First-principles data

Compound, Space group, Method, V/N [Å^3/atom], experimental value
SnPdRh, "P63/mmc, #194", r2SCAN, 16, -
K2RbCsOI2, "I4mm, #107", r2SCAN+rVV10, 37, -
ZrPd2Pt, Cmcm, r2SCAN, 16, -
BiAu2K4Sb, "Amm2, #38", r2SCAN+rVV10, 34, -
KAsBr4, "C2/c, #15", r2SCAN+rVV10, 32, -
AlMg3, "Pm-3m, #221", r2SCAN, 21, -
YMnAl2, Cmcm, r2SCAN, 19, -
RuKHCl6, "P-1, #2", r2SCAN+rVV10, 23, -
VYNa2F8, "Cmmm, #65", r2SCAN+U, 14, -
Cs2GeSiTe4, "Fddd, #70", r2SCAN+rVV10, 41, -
In(IO3)3, P63, r2SCAN, 16, "volume 15.97 Å³/atom (293 K, diffraction)"
Bi4Cu3La3, "I-43d, #220", r2SCAN+rVV10, 25, -